DFT results

We ran hybrid DFT (HSE06) on InGa3N2Sb2 (No. 160) and found that its calculated band gap is 0.00 eV.
When A15 Nb3Au is calculated with r2SCAN+SOC, the DOS near E_F (about ±0.4 eV) is 1.139 states/eV per atom.
We ran DFT (r2SCAN) on hafnium tantalum niobium carbide (HfTa2NbC4) (No. 25) and found that its unit cell dimension a is 3.183 Å, its length of lattice vector b is 4.510 Å and its length of lattice vector c is 6.379 Å.
When neutral antisite copper on the scandium sublattice in scandium copper phosphide (ScCu4P2) (No. 136) (28 atoms per supercell) is calculated with hybrid DFT (HSE06), the DOS near E_F (about ±0.4 eV) is 0.186 states/eV per atom.
We ran hybrid DFT (HSE06) on a lutetium-for-lanthanum substitution in CsLaSTe (No. 160) (site fraction 1/13) and found that its calculated largest eigenvalue gap in the neighborhood of the Fermi level is 2.287 eV and its calculated HOMO-LUMO energy gap ΔE_HL is 2.287 eV.
We ran DFT-PBEsol on a neutral vacancy on the scandium sublattice (next to 4 Cu, 3 Ru, 6 Sc and 1 Zn) in Sc4RuCu2Zn intermetallic (No. 166) (32 atoms per supercell) and found that its DOS near E_F (about ±0.4 eV) is 0.678 states/eV per atom.
We ran DFT-PBEsol on scandium zinc selenide (Sc6ZnSe5) (No. 12) (remark: without LO-TO splitting) and found that its highest phonon wavenumber at q = 0 (without LO–TO splitting) is 250 cm-1.
When a gallium-for-magnesium substitution in BaMgCu2 intermetallic (No. 166) (site fraction 1/8) is calculated with r2SCAN+rVV10, the substitution energy E_sub is -0.76 eV.
When Hf4Mn2FeCo5 intermetallic (No. 12) is calculated with MACE-MPA-0 (machine-learned potential), the G_Hill is 66.22 GPa, the modulus of elasticity (Hill average) is 175.5 GPa, the maximum phonon frequency at Γ (simulation cell) is 309.1 cm-1, the Hf2MnCo3–Hf2MnFe3 mixing energy (R-3m endmembers as reference) is 2.326 meV per atom, the polycrystalline Poisson's ratio ν (Hill average) is 0.325 and the longitudinal sound velocity v_l (polycrystalline) is 4.676 km s⁻¹.
We ran vdW-DF-C09 on a (101)-oriented surface of K2MnCl4Br2 (No. 139) (5.7 Å thick film) (remark: doubtful: it includes the strain energy of another functional's geometry) and found that its γ_surf is 0.22 J/m².
When an indium-for-titanium substitution in rubidium copper titanium sulfide (Rb2Cu2TiS4) (No. 132) (site fraction 1/4) is calculated with r2SCAN+D3(BJ) (remark: doubtful: the moment doesn't fit the electron count, so bands are partly filled on this k-mesh), the calculated largest eigenvalue gap in the neighborhood of the Fermi level is 1.917 eV and the calculated HOMO-LUMO energy gap ΔE_HL is 0.000 eV. Experimentally, undoped Rb2Cu2TiS4 (P42/mcm) has a band gap of 2.19 eV (optical absorption).
We ran HISS on a (110)-oriented surface of potassium nickel oxide (K2NiO2) (No. 139) (8.3 Å thick film) and found that its E_vac − E_VBM is 5.82 eV.
We ran DFT (r2SCAN) on a (101)-oriented surface of TiZn intermetallic (No. 123) (4.5 Å thick film) and found that its DOS near E_F (about ±0.2 eV) is 1.560 states/eV per atom.
We ran optB88-vdW on a (110)-oriented surface of Mo2RuCu intermetallic (No. 99) (4.5 Å thick film) (remark: doubtful) and found that its DOS near E_F (about ±0.2 eV) is 0.871 states/eV per atom.
We ran DFT-PBEsol on a magnesium-for-indium substitution (site 2 of 4) in In4Al4P3As5 (No. 8) (site fraction 1/8) and found that its calculated largest eigenvalue gap in the neighborhood of the Fermi level is 0.878 eV and its calculated HOMO-LUMO energy gap ΔE_HL is 0.000 eV.
When a neutral vacancy on the germanium sublattice (site 2 of 7) in SiGe (No. 1) (28-atom host supercell, Ge-rich regime) is calculated with SevenNet-l3i5 (machine-learned potential) (remark: doubtful: a label or description may not fit the structure that was computed), the formation energy is 2.01 eV.